Computed values

tetragonal ordered Ba0.5Ca1.5Zn in P4mm
functional: PBEsol
frequency of the lowest Γ-point optical mode (negative values denote imaginary frequencies): 42.52 cm-1

HfPtSi in F-43m, -2% uniaxial strain along [001]
functional: SCAN
mean atomic volume: 18.0 A^3/atom
observed: unstrained HfPtSi (Pnma): volume = 15.91 Å³/atom (diffraction)